First-principles data

crystal & space group & system & theory & remark & result & experimental value \\
\hline
TaN & P6$_{3}$/mmc, No. 194 & - & DFT-PBEsol & - & modulus of rigidity (G) 229 GPa; Young's modulus E 569 GPa & TaN (hcp): Young's modulus = 575.6 GPa \\
tetragonal Tm$_{2}$Ge$_{2}$O$_{7}$ & - & - & DFT-r2SCAN & 4f levels left out & theoretical energy band gap 4.65 eV & - \\
InHgK$_{3}$TeS$_{3}$(10$\bar{1}$) & P2$_{1}$/c, No. 14 & - & DFT-r2SCAN & - & ionisation energy 4.83 eV & - \\
Ti$_{5}$C$_{4}$N & I4/m, No. 87 & - & DFT-r2SCAN & - & bulk elastic modulus 272 GPa & - \\
Na2AuTaO4 & C2/c & - & the study of doping limits (r2SCAN, against HSE06's band edges) & - & Fermi-level limit for hole doping, measured upward from the top of the valence band -1.35 eV; n-type Fermi-level limit below E$_{C}$ 2.66 eV & - \\
In5SnSb3Te & P1 & - & HSE06+D3 & - & magnetic moment per atom 0.00 μB/atom & - \\
AlTa$_{3}$C(011) & Cmcm, No. 63 & - & DFT-r2SCAN & - & E$_{vac}$ − E$_{F}$ 4.17 eV & - \\
LuAl23B48 & P6/mmm & - & DFT-r2SCAN & - & volume 8.6 Å3/atom & - \\
ZrSr$_{6}$O$_{8}$ & Fm$\bar{3}$m, No. 225 & - & PBEsol ΔSCF, scaled to measurement & - & estimated energy of the first Ce³⁺ 4f–5d absorption band 2.68 eV & - \\
CoSr$_{2}$NaN$_{3}$ & P2$_{1}$/m, No. 11 & - & DFT-r2SCAN & - & volume 18.3 Å3/atom & - \\
AlLiTe$_{2}$ & P$\bar{4}$m2, No. 115 & - & DFT-HSE06 & - & theoretical energy band gap 2.40 eV & - \\
Ga$_{3}$Nb$_{3}$Ti$_{2}$ & P6$_{3}$/mcm, No. 193 & - & DFT-r2SCAN & - & density ρ 7.35 g/cm^3; E$_{hull}$ (compound itself excluded from the hull) 64 meV atom⁻¹; cohesive energy of the solid 5.06 eV/atom; density of states at the Fermi level 0.77 per eV per atom & - \\
Gd$_{16}$Si$_{7}$O$_{40}$As & P1, No. 1 & - & DFT-HSE06 & - & theoretical E$_{g}$ (with SOC) 2.26 eV & - \\
orthorhombic CuGeO$_{3}$ & Pmma, No. 51 & - & DFT-r2SCAN & - & density ρ 5.03 g/cm^3; E$_{hull}$ (compound itself excluded from the hull) 36 meV atom⁻¹; cohesive energy of the solid 4.62 eV/atom & density = 5.11 g/cm³ \\
Li6CuAl2 & R-3m & (21-31) surface & DFT-r2SCAN & - & E$_{surf}$ 0.77 J/m^2 & - \\
HgBe2Te3 & I-4m2 & - & DFT-HSE06 & - & theoretical smallest direct gap 1.96 eV & - \\
Y$_{2}$Ca$_{6}$O$_{9}$(2$\bar{1}$$\bar{1}$2) & P$\bar{3}$1m, No. 162 & - & DFT-r2SCAN & - & E$_{surf}$ 0.80 J/m^2 & - \\
SnHfO$_{4}$ & P2$_{1}$2$_{1}$2, No. 18 & - & r2SCAN+rVV10 & - & E$_{f}$ -2.87 eV/atom & - \\
CsZr3Se6 & C2/m & - & DFT-r2SCAN & - & density ρ 4.34 g/cm^3; E$_{hull}$ (compound itself excluded from the hull) -11 meV atom⁻¹; cohesive energy of the solid 4.95 eV/atom; density of states at the Fermi level 0.38 per eV per atom & - \\
Pd$_{6}$FeLa$_{2}$ & Fm$\bar{3}$m, No. 225 & - & DFT-r2SCAN & - & modulus of rigidity (G) 13 GPa; Young's modulus E 39 GPa & - \\
Pd$_{3}$Co$_{2}$Fe & Cmmm, No. 65 & neutral Fe vacancy, iron chemical potential at its upper limit & DFT-r2SCAN & - & E$_{f}$ 1.35 eV & - \\
V$_{2}$SnBr$_{6}$ & P$\bar{1}$, No. 2 & - & r2SCAN+rVV10 & - & magnetic moment per atom 0.00 μB/atom & - \\
Ga$_{3}$Ni$_{2}$Li$_{2}$(001) & Cmmm, No. 65 & nonmagnetic calculation & DFT-r2SCAN & - & E$_{surf}$ 0.56 J/m^2 & - \\
Pd5GeTe2 & I4/mmm & - & DFT-r2SCAN & - & theoretical energy band gap 0.00 eV & - \\
Tl$_{2}$La$_{5}$ & Pnma, No. 62 & - & DFT-r2SCAN & - & volume 34.4 Å3/atom & - \\
schiavinatoite (NbBO$_{4}$) & - & - & DFT-r2SCAN & - & modulus of rigidity (G) 158 GPa; Young's modulus E 399 GPa & - \\
IrAsS & Pmn2$_{1}$, No. 31 & - & DFT-r2SCAN & - & density ρ 9.79 g/cm^3; E$_{hull}$ (compound itself excluded from the hull) 39 meV atom⁻¹; cohesive energy of the solid 4.98 eV/atom & IrAsS (pyrite type, Pa-3): density = 10.23 g/cm³ (298 K, X-ray density) \\
layered LiCoO₂ & - & - & DFT-r2SCAN & - & density ρ 5.11 g/cm^3; E$_{hull}$ (compound itself excluded from the hull) -60 meV atom⁻¹; cohesive energy of the solid 4.73 eV/atom & density = 5.05 g/cm³ (layered rhombohedral) \\
Ta$_{4}$GeC$_{3}$ & R$\bar{3}$m, No. 166 & - & DFT-r2SCAN & - & density ρ 13.49 g/cm^3; E$_{hull}$ (compound itself excluded from the hull) 76 meV atom⁻¹; cohesive energy of the solid 7.87 eV/atom; density of states at the Fermi level 0.46 per eV per atom & - \\
Ti$_{9}$Hf$_{2}$BiO$_{24}$ & P2, No. 3 & - & DFT-HSE06 & - & theoretical energy band gap 2.06 eV & - \\
WCoSi & Ama2 & - & DFT-r2SCAN & - & density ρ 12.50 g/cm^3; cohesive energy of the solid 6.13 eV/atom; density of states at the Fermi level 0.502 per eV per atom & - \\
Sr2La3Ge3 & P63/mcm & face: (0 0 1) & r2SCAN+rVV10, with faces that a learned potential relaxed and DFT didn't & - & E$_{f}$ (5 nm NP, from slabs relaxed by MLIP, not DFT) -0.570 eV/atom & - \\